Simulation summary

Rb2LiVS4 (space group Fddd)
functional: GGA-PBEsol
cell volume per atom: 27 A^3/atom
observed: volume = 27.53 Å³/atom (diffraction)

CrAsS4 (space group C2/m)
functional: PBEsol+U+SOC
electron effective mass m*: 0.57 m0

6H-SiC, substitutional Se on the Si site (SeSi) (site 3 of 3), 1 of 24 replaced
functional: HSE
theoretical width of the largest electronic gap close to E_F: 1.131 eV
theoretical HOMO-LUMO gap: 0.000 eV
observed: undoped SiC (6H, P63mc): band gap = 2.9 eV (298 K)

BaPt2Ga2, (100) film, about 9 Å thick
functional: HSE
work function Φ: 3.4 eV